Computed values

* CdCl2-type CoCl2 [R-3m]: r2SCAN+rVV10 exfoliation energy 13.9 meV/Å²
* Cu2TaPN4 [Pc]: r2SCAN+rVV10 magnetic moment 0.00 μB/atom
* Hf6Ti7B16 [Imm2]: r²SCAN volume 10.9 Å³/atom
* BiMnF8 [Imm2]: r2SCAN+U+rVV10 magnetic moment 0.00 μB/atom
* ε-Ag2V4O11 [C2/m]: PBE volume 12.6 Å³/atom [expt.: volume = 12.13 Å³/atom (diffraction)]
* CsFeGeO4 [P63]: r2SCAN+U+rVV10 density 4.33 g/cm³, energy above competing phases 10 meV/atom
* BrF2 [C2]: r2SCAN+rVV10 formation energy -0.79 eV/atom
* Si3O4F4 [C2]: r²SCAN calculated least direct gap 7.31 eV
* Ba2OTe [P4/nmm]: HSE06 calculated least direct gap 2.65 eV, density 5.40 g/cm³, energy above competing phases -44 meV/atom [expt.: band gap = 2.93 eV (single crystal, optical absorption edge)]
* Hf2PdCu [Amm2]: PBE bulk modulus 138 GPa
* Fe2CrO4 [Imma]: r2SCAN+U calculated band gap 0.68 eV
* Cs5GdTe4 [I-4]: PBE density 3.85 g/cm³, energy above competing phases 45 meV/atom, cohesive energy 2.84 eV/atom
* ThCr2Si2-type BaPd2As2 [I4/mmm]: r2SCAN+rVV10 calculated band gap 0.00 eV [expt.: band gap = 0 eV (a metal, no gap)]
* CsRbScF5 [Pmmm]: r²SCAN formation energy -3.67 eV/atom
* NpMn2Ge2 [I4/mmm]: r²SCAN volume 18.5 Å³/atom
* MnPd3O4 [P-43n]: r2SCAN+U magnetic moment 0.00 μB/atom
* ScPt4AuGe [P4/mmm], spin-paired calculation: r²SCAN bulk modulus 196 GPa
* RbCd2Tl2 [I4/mmm]: r²SCAN density 7.39 g/cm³, energy above competing phases 60 meV/atom, cohesive energy 1.48 eV/atom, states at Fermi level 0.50 per eV per atom
* YbYSc2O6 [Pmc21]: r²SCAN volume 12.1 Å³/atom
* NaHS [Imm2]: r²SCAN density 1.77 g/cm³, energy above competing phases 23 meV/atom, cohesive energy 2.91 eV/atom [expt.: NaHS (R-3m): density = 1.79 g/cm³ (298 K)]
* (C4H4N2)(C2Cl2) [P-1]: r2SCAN+D4 formation energy 0.20 eV/atom
* Rb2Hg3In [R-3m]: r²SCAN calculated band gap 0.00 eV
* BaLu2S4 [Amm2]: r2SCAN+rVV10 mass that the first step gives off as S 5.2 %
* La2RuIrC4 [Pc]: r²SCAN density 8.51 g/cm³, cohesive energy 6.80 eV/atom, states at Fermi level 0.38 per eV per atom
* Bi4GeTe7 [P-3m1]: r2SCAN+rVV10 volume 33.5 Å³/atom
* Fe(OH)3·H2O [Pc]: r2SCAN+U+rVV10 volume 7.2 Å³/atom
* Te8IBr [P1]: r2SCAN+rVV10 magnetic moment 0.00 μB/atom
* RhRuS3 [R32]: PBE density 6.05 g/cm³, energy above competing phases 102 meV/atom, cohesive energy 4.75 eV/atom
* SrPtTe [F-43m]: PBE volume 27.6 Å³/atom
* Mg3Fe2O4(OH)4 [P-3m1]: r2SCAN+rVV10 largest atomic moment 3.50 μB, magnetisation 0.00 T, lead of parallel spins over the best other order -274 meV per magnetic atom
* YAgTe2 [P-421m]: r2SCAN+rVV10 volume 29.4 Å³/atom
* LaBiCo2O6 [P4mm]: r2SCAN+U density 7.09 g/cm³, energy above competing phases 115 meV/atom